Within PET-OMAD-S (machine-learned potential), ordered Hf0.8Ti0.2N (space group No. 12) (+3% shear strain between [010] and [001]) is found to have an E_strained − E_unstrained of 6.195 meV/atom and a tangential stress of 5.964 GPa.

Within Tersoff (force field), Si3C (space group No. 160) (-4.5% uniaxial strain along [1-100]) is found to have an E_strained − E_unstrained of 14.46 meV/atom and an axial stress under uniaxial loading (tensile positive) of -7.125 GPa.

Within SCAN, ZrGeSi2O8 (space group No. 10) is found to have an electron band mass of 0.72 m_e.

Zr3Ti3C2N4 (space group Cm) (+3% uniaxial strain along [010]) was studied in GGA-PBEsol, where its N(E) within ~0.4 eV of E_F equals 0.339 states/eV per atom, its E_strained − E_unstrained equals 12.13 meV/atom and its axial stress under uniaxial loading (tensile positive) equals 11.90 GPa.

Within PW91, VTi2C2Si (space group No. 186) is found to have a N(E) within ~0.4 eV of E_F of 0.413 states/eV per atom.

Within vdW-DF2, Ni3Co3Al2 (space group P-6m2) is found to have a net magnetic moment μ of 0.59 μB per atom.

Within MACE-MPA-0 (machine-learned potential), SbGaAs2 (space group No. 8) is found to have a bulk modulus K of 28 GPa.

ordered Hf0.5Zr0.5SSe (space group No. 5) was studied in GLLB-SC, where its calculated E_g (direct) equals 3.349 eV.

Within optB88-vdW, InAuBr4 (space group No. 156) is found to have a N(E) within ~0.2 eV of E_F of 1.108 states/eV per atom.

Within MACE-MPA-0+D3(BJ) (machine-learned potential), Ca5As3H (space group No. 193) (+2% biaxial strain in the (0001) plane) is found to have an E_strained − E_unstrained of 7.869 meV/atom and a mean in-plane stress σ_∥ (positive = tensile) of 2.742 GPa.

A sheet of Bi2Ga2As3Br3 (on the lattice of Bi2In2As3Br3) was studied in rVV10 (remark: doubtful), where its electron affinity equals 5.27 eV.

Within PET-OMAD-S (machine-learned potential), cubic VN (on the lattice of VC) (remark: without LO-TO splitting) is found to have a highest Γ-point phonon frequency of 361 cm^-1.

Within MEAM (force field), Fe9Co5Ni2 (space group P4/mmm) (-3.6% uniaxial strain along [100]) is found to have a mean atomic volume of 11.6 Å3/atom.

Sn2ZrPb3O9 (space group No. 8) was studied in GGA-PBEsol, where its E_f equals -1.82 eV/atom.

HfSiO4 (space group No. 166) was studied in PET-OMAD-S (machine-learned potential), where its mean atomic volume equals 9.2 Å3/atom. In the lab, HfSiO4 (I41/amd) shows a volume of 10.73 Å³/atom (diffraction).

ZnSnSe2 (space group No. 99) (at 2 GPa) was studied in PBE+D3, where its N(E) within ~0.4 eV of E_F equals 0.274 states/eV per atom.

Within GGA-PBE, GeSi2 (space group No. 156) (-2% uniaxial strain along [0001]) is found to have a mean atomic volume of 21.2 Å3/atom.

AlSb (space group No. 8) (started as P1) was studied in r²SCAN, where its N(E) within ~0.2 eV of E_F equals 0.444 states/eV per atom.

Within GGA-PBEsol, VNbP2 (space group No. 44) (remark: doubtful) is found to have a N(E) within ~0.2 eV of E_F of 0.235 states/eV per atom.

ordered Mg0.4Zn0.6O (space group No. 119) was studied in PBE+D3(BJ), where its mean atomic volume equals 12.2 Å3/atom.

Within HSE06@PBE, HfSrO3 (space group No. 74) (-3% biaxial strain in the (001) plane) is found to have a calculated E_g (direct) of 5.650 eV. As measured, HfSrO3 (Pnma) has a band gap of 6.1 eV (film, spectroscopic ellipsometry).

Within rev-vdW-DF2, GaInPI (space group No. 99) is found to have an E_f of -0.04 eV/atom.

Zn5CdSe3Te3 (space group No. 156) was studied in Stillinger-Weber (force field), where its arithmetic mean of the Voigt and Reuss shear moduli equals 27.98 GPa, its E_VRH equals 73.75 GPa, its elastic stiffness coefficient c11 equals 113.3 GPa, its elastic stiffness coefficient c12 equals 53.95 GPa, its elastic stiffness coefficient c13 equals 43.07 GPa and its elastic stiffness coefficient c33 equals 103.2 GPa.

ordered W0.5Mo0.5Te2 (space group No. 156) was studied in MACE-MPA-0 (machine-learned potential) (remark: doubtful: it includes the strain energy of another functional's geometry), where its E_f equals -0.20 eV/atom.

Within r²SCAN, a 2D sheet of BiTeI (remark: doubtful) is found to have a valence band maximum below the vacuum level of 5.84 eV.

BP (space group No. 194) was studied in LDA (remark: without LO-TO splitting), where its highest Γ-point phonon frequency equals 991 cm^-1. Measurements on BP (zinc blende, F-43m) find a highest zone-centre phonon of 794 cm⁻¹ (300 K, Raman scattering).

Sn2OF2 (space group No. 12) (-0.5% biaxial strain in the (001) plane) was studied in rev-vdW-DF2, where its unit cell dimension a equals 9.164 Å, its b-axis length equals 7.867 Å, its cell length c equals 5.202 Å, its crystallographic density D_x equals 5.214 g/cm^3, its mean nearest-neighbour distance equals 2.138 Å and its minimum first-shell coordination distance d_min of O equals 2.079 Å. In experiments on Sn2OF2 (C2/m), a = 9.296, b = 8.076, c = 5.074 Å (diffraction structure determination, on the paper's own axes). In experiments on unstrained Sn2OF2 (C2/m), the density is 5.11 g/cm³ (single crystal, measured density).

Within r²SCAN, Ga4Al2N3As3 (space group P3m1) (-3% biaxial strain in the (0001) plane, other dimensions held) is found to have a calculated E_g of 0.00 eV.

Within GGA-PBEsol, GeTiO3 (space group No. 87) (at 0.5 GPa) is found to have an electron band mass of 0.80 m_e.

Within GGA-PBEsol, GaCuOSe (space group No. 156) is found to have a crystallographic density D_x of 5.877 g/cm^3, a mean nearest-neighbour distance of 2.127 Å, a unit cell dimension a of 3.515 Å, a cell length c of 6.026 Å and a mean bond length between the Se site and its 4 nearest neighbours of 2.337 Å.

Within LDA, Bi (space group No. 51) (remark: doubtful) is found to have a mean atomic volume of 33.1 Å3/atom. As measured, Bi (R-3m) has a volume of 35.07 Å³/atom (78 K, diffraction).

Mn2CdTe3 (space group No. 156) (+2% uniaxial strain along [0001], other dimensions held) was studied in HSE, where its largest on-site spin moment equals 4.442 μ_B.